{"compound": "FePt6Zn", "space_group": "P4/mmm", "method": "WC", "remark": "doubtful: it includes the strain energy of another functional's geometry", "formation energy [eV per atom]": -0.26}
{"compound": "trigonal W₂C (ditungsten carbide)", "space_group": "P3̄1m", "system": "ε_[0001] = +1.6%, uniaxial", "method": "HSE12s", "density of states within about 0.2 eV of the Fermi level [states/eV per atom]": 0.486}
{"compound": "tetragonal HfPd", "space_group": "P4/nmm", "method": "DFT-r2SCAN", "bulk modulus [GPa]": 144}
{"compound": "cubic CoAl₂", "space_group": "Fm3̄m", "method": "MACE-MPA-0 (machine-learned potential)", "volume [Å³ per atom]": 14.8}
{"compound": "orthorhombic Au₅Co", "space_group": "Cmmm", "system": "spin-paired calculation", "method": "N12", "density of states within about 0.4 eV of the Fermi level [states/eV per atom]": 1.310}
{"compound": "rhombohedral Cd₆BeS₃Te₄", "space_group": "R3m", "system": "at 8 GPa", "method": "DFT-HSE06", "lattice constant a [Å]": 4.134, "lattice constant c [Å]": 72.73, "density [g/cm³]": 5.971, "mean distance to the nearest neighbour [Å]": 2.490, "shortest distance from Be to its first shell of neighbours [Å]": 2.345, "longest distance from Be to its first shell of neighbours [Å]": 2.466}
{"compound": "cubic Cs₂LiMnCl₆", "space_group": "Fm3̄m", "method": "SevenNet-l3i5 (machine-learned potential)", "shear modulus (Hill average) [GPa]": 10.47, "Young's modulus (Hill average) [GPa]": 27.46, "elastic constant C11 [GPa]": 31.60, "elastic constant C12 [GPa]": 20.48, "elastic constant C44 [GPa]": 15.98, "Poisson's ratio (Hill average)": 0.311}
{"compound": "tetragonal La₃AuN₃", "space_group": "P4/mmm", "system": "ε_[100] = +0.75%, uniaxial", "method": "r2SCAN+SOC", "volume [Å³ per atom]": 18.5}
{"compound": "cubic PuB₁₂ (plutonium dodecaboride)", "space_group": "Fm3̄m", "system": "ε_[001] = +2%, uniaxial", "method": "DFT-PBEsol", "density [g/cm³]": 6.009, "mean distance to the nearest neighbour [Å]": 1.785, "shortest distance from B to its first shell of neighbours [Å]": 1.703, "longest distance from B to its first shell of neighbours [Å]": 1.785, "mean transverse strain [%]": -0.362, "observed": "unstrained PuB12 (fcc, Fm-3m): density = 5.842 g/cm³"}
{"compound": "zinc blende silicon carbide", "system": "+2% isotropic strain within the (111) plane", "method": "AM05", "remark": "without LO-TO splitting", "highest zone-center phonon [cm⁻¹]": 778, "observed": "unstrained SiC (3C (zinc blende), F-43m): highest zone-centre phonon = 797.5 cm⁻¹ (292 K, FTIR reflectance)"}
{"compound": "B8 magnesium telluride", "system": "+4.5% isotropic strain within the (0001) plane", "method": "LDA (VWN)", "electron effective mass [electron masses]": 0.27}
{"compound": "monoclinic In₃GaAl₆As₆Sb₄", "space_group": "C2", "system": "ε_[100] = +1%, uniaxial", "method": "DFT-HSE06", "calculated band gap [eV]": 1.35}
{"compound": "PBr2", "space_group": "P-1", "method": "r2SCAN+D3(BJ)", "formation energy [eV per atom]": -0.53}
{"compound": "rock salt indium nitride", "space_group": "Fm3̄m", "system": "-2.4% isotropic strain within the (001) plane", "method": "GFN1-xTB (tight binding)", "lowest optical phonon at the zone centre (negative if imaginary) [cm⁻¹]": 215.2}
{"compound": "Sr2MgBN3", "space_group": "P4/mmm", "method": "MACE-MPA-0 (machine-learned potential)", "bulk modulus [GPa]": 82}
{"compound": "monoclinic NiAu₂", "space_group": "C2/m", "method": "MACE-MPA-0 (machine-learned potential)", "bulk modulus [GPa]": 144}
{"compound": "La4Al3", "space_group": "R-3", "method": "DFT-r2SCAN", "elastic constant C33 [GPa]": 89.52, "elastic constant C44 [GPa]": 15.03, "Poisson's ratio (Hill average)": 0.323, "longitudinal speed of sound in a polycrystal [km/s]": 3.659, "transverse speed of sound in a polycrystal [km/s]": 1.873, "elastic Debye temperature [K]": 204.3}
{"compound": "hexagonal LuAgO₂", "space_group": "P6₃/mmc", "system": "+1.12% shear, axes [0001] and [11̄00]", "method": "DFT-HSE06", "calculated band gap [eV]": 3.59}
{"compound": "monoclinic VP₄ (vanadium tetraphosphide)", "space_group": "C2/c", "method": "DFT-r2SCAN", "volume [Å³ per atom]": 15.7}
{"compound": "tetragonal Ti₈Mn₃Ag", "space_group": "P4/mmm", "method": "DFT-r2SCAN", "volume [Å³ per atom]": 15.1}
{"compound": "trigonal Ba₃Mg₂Cu₂As₄", "space_group": "P3̄m1", "system": "with the lattice vectors of Ba₃Mg₂Cu₂Sb₄", "method": "SevenNet-l3i5+D3(BJ) (machine-learned potential)", "bulk modulus [GPa]": 22}
{"compound": "Ti2Ru2CoCuAl2", "space_group": "P-4m2", "system": "P-4m2 order with 100% unlike pairs", "method": "DFT-HSE06", "calculated band gap [eV]": 0.00}
{"compound": "monoclinic HfZr₂VTe₈", "space_group": "C2/m", "method": "rev-vdW-DF2", "magnetic moment [μB per atom]": 0.11}
{"compound": "trigonal Pt₂PdSe₆", "space_group": "P3̄1m", "system": "+1.5% shear, axes [112̄0] and [11̄00]", "method": "BEEF-vdW", "density of states within about 0.2 eV of the Fermi level [states/eV per atom]": 0.275, "energy relative to the unstrained cell [meV/atom]": 0.681, "shear stress [GPa]": 0.662}
{"compound": "orthorhombic ScFeC₂", "space_group": "Amm2", "method": "DFT-PBEsol", "lattice constant a [Å]": 3.190, "lattice constant b [Å]": 4.460, "lattice constant c [Å]": 5.776, "density [g/cm³]": 5.045, "mean distance to the nearest neighbour [Å]": 1.774}
{"compound": "trigonal ordered Cd₀.₆₂₅Hg₀.₃₇₅S", "space_group": "P3m1", "system": "P3m1-type order, 12% pairs of dissimilar atoms", "method": "TPSSh", "calculated smallest direct gap [eV]": 0.953, "median energy of the optical transitions [eV]": 5.675}
{"compound": "monoclinic ordered ZnSe₀.₂Te₀.₈", "space_group": "Cm", "system": "ε_[001] = +2%, uniaxial", "method": "DFT (LDA)", "volume [Å³ per atom]": 26.9}
{"compound": "orthorhombic BSc₃N₄", "space_group": "Imm2", "method": "PET-MAD-S 1.6 (machine-learned potential)", "volume [Å³ per atom]": 12.3}
{"compound": "hexagonal Y₃Pt₂AuIn₃", "space_group": "P6̄2m", "method": "DFT-PBEsol", "lowest optical phonon at the zone centre (negative if imaginary) [cm⁻¹]": 74.00}
{"compound": "Fe5PdNi6", "space_group": "Cmmm", "system": "-1.5% uniaxial strain along [100]", "method": "DFT-PBEsol", "calculated band gap [eV]": 0.00}
{"compound": "trigonal HfNbS₄", "space_group": "P3̄m1", "system": "uniaxial [11̄00] strain of +2.4%, laterally clamped", "method": "rVV10", "density of states within about 0.4 eV of the Fermi level [states/eV per atom]": 0.392, "energy relative to the unstrained cell [meV/atom]": 5.261, "uniaxial stress, positive in tension [GPa]": 3.225}
{"compound": "monoclinic TaRh₂Al₅", "space_group": "Cm", "method": "r2SCAN+SOC", "density of states within about 0.2 eV of the Fermi level [states/eV per atom]": 0.307}